CaCrO3 (Pnma): theory against experiment

Néel temperature
- calculated, r2SCAN+U: 80 K
- lab: 90 K (by susceptibility and neutron diffraction, on a powder)

Bulk modulus
- calculated, GGA-PBE: 181 GPa
- calculated, r²SCAN: 196 GPa
- calculated, r2SCAN+U: 194 GPa
- calculated, GGA-PBEsol: 200 GPa
- calculated, r2SCAN+U+rVV10: 199 GPa
- lab: 189 GPa (perovskite, 298 K, high-pressure x-ray diffraction)